{"formula": "CoPtSi (cobalt platinum silicide)", "sg": "P4/nmm, #129", "xc": "SOGGA11", "mean atomic volume [Å3/atom]": 13.0}
{"formula": "tetragonal SrTiO3", "sg": "I4/mcm, #140", "xc": "DFT (r2SCAN)", "mean atomic volume [Å3/atom]": 12.0, "measured": "volume = 11.84 Å³/atom (diffraction)"}
{"formula": "Ni4SnSiO8", "sg": "F-43m", "xc": "MACE-MPA-0 (machine-learned potential)", "mean atomic volume [Å3/atom]": 10.6}
{"formula": "Co-Ni compound Co4Ni3", "sg": "Immm, #71", "xc": "DFT (r2SCAN)", "mean atomic volume [Å3/atom]": 10.6}
{"formula": "Ag-Ga compound Ag5Ga4", "sg": "I4/mmm, #139", "xc": "DFT (r2SCAN)", "mean atomic volume [Å3/atom]": 17.3}
{"formula": "Heusler TiFe2Al", "xc": "DFT (r2SCAN)", "mean atomic volume [Å3/atom]": 12.1}
{"formula": "Ga4BAs3Sb2", "sg": "R3m, #160", "xc": "DFT (PBEsol)", "mean atomic volume [Å3/atom]": 22.8}
{"formula": "AuAg4Sn", "sg": "Pm", "xc": "DFT (PBEsol)", "mean atomic volume [Å3/atom]": 17.8}
{"formula": "Y4CSn2", "sg": "I4/mmm, #139", "xc": "DFT (r2SCAN)", "mean atomic volume [Å3/atom]": 26.1}
{"formula": "In2Ga2AlP4Sb", "sg": "Pm, #6", "xc": "DFT (PBEsol)", "mean atomic volume [Å3/atom]": 23.8}
{"formula": "VCo2", "sg": "C2/m", "xc": "DFT (PBEsol)", "mean atomic volume [Å3/atom]": 10.9}
{"formula": "In3Te (indium telluride)", "sg": "R-3m, #166", "xc": "DFT (r2SCAN)", "mean atomic volume [Å3/atom]": 29.5}